Simulation summary

* Ge$_5$SiSn$_6$ [P3m1], -0.8% (0001) biaxial strain: PBEsol V/N 28.0 Å^3/atom
* chalcopyrite AgAlSe$_2$, uniaxial [001] strain of +1%, laterally clamped: HSE06 computed minimum direct band gap 2.296 eV, median ħω of optical transitions 6.569 eV, strain-induced change in total energy 0.471 meV atom⁻¹, uniaxial tensile stress (negative in compression) 0.677 GPa [experiment: unstrained AgAlSe2 (chalcopyrite, I-42d): band gap 2.55 eV]
* MgLa2SiO6 [R-3], -2.4% biaxial strain in the (0001) plane: PET-OMat-S (machine-learned potential) strain-induced change in total energy 14.46 meV atom⁻¹, average in-plane stress (tensile positive) -8.874 GPa
* Cd$_3$Te$_8$Zn$_5$ [R3m]: r2SCAN E$_f$ -0.55 eV/atom
* HfFeBC [P4/nmm]: LDA (remark: not the ground state) near-Fermi-level density of states (DOS, window half-width ≈ 0.2 eV) 0.383 states/eV per atom, electron spin polarization in an energy window around E$_F$ -36.33 %, largest on-site spin moment 1.243 μ_B
* delta-GaSe [P63mc]: rVV10 polycrystalline shear modulus in the Voigt-Reuss-Hill approximation 17.40 GPa, E$_{VRH}$ 44.01 GPa, c$_{11}$ 85.83 GPa, c$_{12}$ 23.68 GPa, c$_{13}$ 11.97 GPa
* Ni$_2$PdPt$_2$Ru [I$\bar{4}$m2]: HSE06 computed band gap 0.00 eV
* Gd2CN2O2 [P-3m1]: HSE06+BSE (remark: doubtful) E$_B$ of the lowest-lying direct exciton 0.679 eV, refractive index at λ = 589 nm from the Bethe–Salpeter equation 2.056
* ScFeC2 [Amm2], +1.6% biaxial strain in the (001) plane, other dimensions held: r2SCAN (remark: doubtful) orbital moment of the most magnetic element 0.046 μ_B, strain-induced change in total energy 6.360 meV atom⁻¹, average in-plane stress (tensile positive) 5.703 GPa
* Sr2STe [P4/nmm]: PBEsol V/N 35.3 Å^3/atom
* BiIn$_4$P$_2$Sb [Pmm2]: r2SCAN ρ 5.721 g/cm³, mean nearest-neighbour distance 2.670 Å, lattice parameter a 4.423 Å, cell parameter along the b axis 8.867 Å, unit-cell edge length c 6.305 Å, ⟨d⟩ from the Bi site to its 4 NNs 2.856 Å
* AgGaS$_2$ [R$\bar{3}$m]: MACE-MPA-0+D3(BJ) (machine-learned potential) V/N 20.0 Å^3/atom [experiment: AgGaS2 (I-42d): volume 21.30 Å³/atom (diffraction)]